Task: estimate the SevenNet-0+D3(BJ) (machine-learned potential) result for Fe₂RuOsP₈ (C2/m) (-1% uniaxial strain along [001]).
Answer: volume 13.3 Å³/atom

Task: estimate the BEEF-vdW result for SnCoFe₂ (F4̄3m).
Answer: volume 13.5 Å³/atom

Task: estimate the r²SCAN result for NaLuO2 (P63/mmc) (at 2 GPa).
Answer: volume 13.0 Å³/atom

Q: What does rev-vdW-DF2 give for InSiS₃ (P3̄1m)?
A: The volume is 22.0 Å³/atom.

Q: What does r²SCAN give for CdLi₂GeS₃Se (Cm)?
A: The volume is 21.9 Å³/atom.

Q: What does PET-MAD-S 1.6 (machine-learned potential) give for SnPb3Ge4 (P3m1)?
A: The volume is 31.2 Å³/atom.

Task: estimate the r²SCAN result for PbCdF₆ (R3̄).
Answer: volume 15.6 Å³/atom

Q: What does PBEsol give for Zn₃CuAgLa (P6̄m2)?
A: The volume is 17.6 Å³/atom.

Task: estimate the PBEsol result for CaLaPdCu (F-43m).
Answer: volume 22.3 Å³/atom

Task: estimate the HISS result for Ir₃Co₂Ti₃ (P6̄2m).
Answer: volume 13.4 Å³/atom

As measured, unstrained MgGeO3 (R-3) has a volume of 9.67 Å³/atom (diffraction).
Q: What does rigid-ion Morse (force field) give for ilmenite-type MgGeO₃ (-3% biaxial strain in the (10-10) plane)?
A: The volume is 9.5 Å³/atom.

In experiments on TiPbO3 (P4mm), the volume is 12.68 Å³/atom (298 K, diffraction).
Q: What does r²SCAN give for tetragonal TiPbO₃ (P4mm)?
A: The volume is 13.2 Å³/atom.

Q: What does PET-OMat-S (machine-learned potential) give for anti-Ruddlesden–Popper Bi₂Ca₄O?
A: The volume is 27.0 Å³/atom.

Task: estimate the LDA result for SnPtSb (Pmn2₁).
Answer: volume 22.9 Å³/atom

Task: estimate the PBEsol result for Ag₄V (C2/m).
Answer: volume 16.3 Å³/atom

Task: estimate the r²SCAN result for In₂BeSiN₄ (I4̄2m).
Answer: volume 11.7 Å³/atom